## zinc metasilicate (010) surface (Pnc2), film 3.6 angstroms in thickness
HSE06 hybrid DFT results
calculated band-gap energy: 4.1 eV

## MoSi3C4 (Cm)
HSE06 hybrid DFT results
calculated band-gap energy: 0.0 eV

## NbNi3 (P63/mmc), (0001) surface, 6.4 Å film
HSE06 hybrid DFT results
calculated band-gap energy: 0.0 eV

## SrZn<sub>2</sub>P<sub>2</sub> (100) surface (I4/mmm), film 11.7 angstroms in thickness
HISS results
calculated band-gap energy: 0.8 eV
experiment: bulk SrZn2P2 (P-3m1): band gap 1.7 eV (powder, diffuse reflectance)

## stannic selenide (R-3m), 2D form, 3L
HSE06+D3 results
calculated band-gap energy: 1.3 eV
experiment: bulk SnSe2 (phase not stated): band gap 1.0 eV (single crystal, indirect)

## RbScTe<sub>2</sub> (11-20) surface (P6<sub>3</sub>/mmc), film 4.3 angstroms in thickness
r²SCAN+D3(BJ) results
calculated band-gap energy: 2.1 eV

## Mg<sub>3</sub>VRh<sub>4</sub> (10-10) surface (R-3m), film 6.2 angstroms in thickness
HSE06 hybrid DFT results
calculated band-gap energy: 0.0 eV

## YbAl<sub>2</sub>Ge<sub>2</sub>, (0001)-oriented slab, around 14 angstroms thick, outermost aluminum swapped out for gallium
rMS-RPBEl results
remark: 4f levels left out
calculated band-gap energy: 0.0 eV

## RbAgH<sub>2</sub>Br<sub>4</sub> (010) surface (I222), film 4.0 angstroms in thickness
r2SCAN meta-GGA results
calculated band-gap energy: 4.0 eV

## Sr2PdCuAs2 (P-6m2), (11-20) surface, 6.3 Å film
HSEsol results
calculated band-gap energy: 0.0 eV

## Hf<sub>2</sub>NbZr<sub>3</sub>GeSi<sub>2</sub> (Amm2)
WC results
calculated band-gap energy: 0.0 eV

## BeCdSeTe (P3m1)
HSE06 hybrid DFT results
calculated band-gap energy: 2.2 eV

## Sr<sub>3</sub>CoC<sub>3</sub>P<sub>2</sub>N (Pm)
r²SCAN50 results
calculated band-gap energy: 2.5 eV

## SrCa<sub>2</sub>Au<sub>3</sub> (P4/mmm)
HSE06 hybrid DFT results
calculated band-gap energy: 0.0 eV

## alpha-uranic oxide (10-10) surface (P-3m1), film 9.8 angstroms in thickness
N12-SX results
remark: doubtful: the step to a band edge, which was taken from another method's bands, may not hold here
calculated band-gap energy: 3.5 eV
experiment: UO3 (P-3m1): band gap 2.26 eV (film, UV-vis spectroscopy)

## Mg<sub>2</sub>ScPd (110) surface (F-43m), film 9.4 angstroms in thickness
r²SCAN+rVV10 results
calculated band-gap energy: 0.0 eV

## LaZrCu (001) surface (Cmcm), film 12.3 angstroms in thickness
r2SCAN meta-GGA results
calculated band-gap energy: 0.0 eV

## VCr (111) surface (Fd-3m), film 16.6 angstroms in thickness
HSE06 hybrid DFT results
calculated band-gap energy: 0.0 eV

## MnNiF<sub>6</sub> (11-20) surface (R-3), film 4.9 angstroms in thickness
r²SCAN+rVV10 results
calculated band-gap energy: 0.4 eV

## IrCo<sub>5</sub>Al<sub>6</sub> (010) surface (Cmmm), film 12.1 angstroms in thickness
HSE06 hybrid DFT results
calculated band-gap energy: 0.0 eV

## Cu<sub>2</sub>Sn<sub>3</sub>, (0001)-oriented slab, around 13 angstroms thick, outermost tin swapped out for antimony
HSE06 hybrid DFT results
calculated band-gap energy: 0.0 eV

## Cu2ZrS3 (P21/m), sheet, 2 layers
HISS results
remark: doubtful: the cells may differ in a second way, such as a distortion that only some of them made, so their differences needn't come from the stated change
calculated band-gap energy: 1.8 eV

## Sc<sub>3</sub>Ir<sub>2</sub>Cu (110) surface (P4/mmm), film 8.9 angstroms in thickness
r2SCAN meta-GGA results
calculated band-gap energy: 0.0 eV

## ZrMnIn<sub>3</sub> (P2/m)
HSE06 hybrid DFT results
remark: not the ground state
calculated band-gap energy: 0.0 eV

## monoclinic tantalum(IV) telluride (C2/m)
HSE06+D3(BJ) results
calculated band-gap energy: 0.0 eV
experiment: band gap 0 eV (metallic, no gap)

## ordered Hg<sub>0.2</sub>Zn<sub>0.8</sub>S<sub>0.4</sub>Te<sub>0.6</sub> (Cm)
vdW-DF3-opt1 results
calculated band-gap energy: 0.2 eV

## Hg2Sn4TeSSe4 (Cmmm)
HSE06 hybrid DFT results
calculated band-gap energy: 0.0 eV

## Ta<sub>8</sub>Pt (100) surface (I4/mmm), film 19.2 angstroms in thickness
r2SCAN meta-GGA results
calculated band-gap energy: 0.0 eV

## CuGa<sub>3</sub>P<sub>2</sub>S<sub>2</sub> (P-4m2)
HSE06 hybrid DFT results
calculated band-gap energy: 1.9 eV

## Bi<sub>4</sub>Sb<sub>2</sub>S<sub>2</sub>Te<sub>7</sub> (P1), 2D form, 1-layer slab
TASK results
calculated band-gap energy: 1.5 eV

## VNiGe (010) surface (P2<sub>1</sub>/m), film 12.1 angstroms in thickness
r²SCAN+rVV10 results
calculated band-gap energy: 0.0 eV

## Hf<sub>2</sub>CuGe (110) surface (P2<sub>1</sub>/m), film 9.0 angstroms in thickness
HSEsol results
calculated band-gap energy: 0.0 eV